Computed values

half-Heusler ZrPtSn, +3% axial strain along [001] at fixed cross-section; WC; calculated minimum direct band gap 1.479 eV
tetragonal LiCu2SbS4 (space group No. 121); HSE06; calculated minimum direct band gap 1.503 eV; reciprocal of the direction-averaged inverse hole effective mass 0.515 m0; shear modulus (VRH average) 23.70 GPa; isotropic Young's modulus in the Voigt–Reuss–Hill (VRH) scheme 61.80 GPa; single-crystal elastic constant C11 68.70 GPa; single-crystal elastic constant C12 40.30 GPa
AlBiSbInO6 (space group R3), at 2 GPa; DD-r²SCANH; calculated minimum direct band gap 4.978 eV
tetragonal Rb2RuO2Cl4 (space group No. 139), using the Cs2RuO2Cl4 cell parameters; TASK; calculated minimum direct band gap 1.809 eV
zinc-blende SiGe (space group F-43m); SOGGA11-X; calculated minimum direct band gap 4.219 eV
rhombohedral Mg4ZnS3Se2 (space group No. 160), under biaxial strain of +0.5% in the (0001) plane; r²SCAN; calculated minimum direct band gap 2.784 eV
hexagonal GaS, [1-100]–[11-20] shear strain: +3.38%; PBE0-1/3; calculated minimum direct band gap 4.068 eV [measured: unstrained GaS (P63/mmc): smallest direct gap 2.79 eV (powder, diffuse reflectance)]
AuSiAs (space group R3m); PBE0; calculated minimum direct band gap 2.551 eV
Al4SiC4 (space group P63mc), -1.5% biaxial strain in the (0001) plane; DD-PBE0; calculated minimum direct band gap 2.679 eV [measured: unstrained Al4SiC4 (hexagonal wurtzite-type Al4SiC4, P63mc): smallest direct gap 3.2 eV (phase modulated spectroscopic ellipsometry)]
layered LiNbO2; evGW@r²SCAN; calculated minimum direct band gap 2.735 eV
YScIn2N4 (space group P4/mmm); revM11; calculated minimum direct band gap 6.141 eV
orthorhombic ZrTiGe2O8 (space group No. 71), 2.5 GPa; HSE06; calculated minimum direct band gap 3.184 eV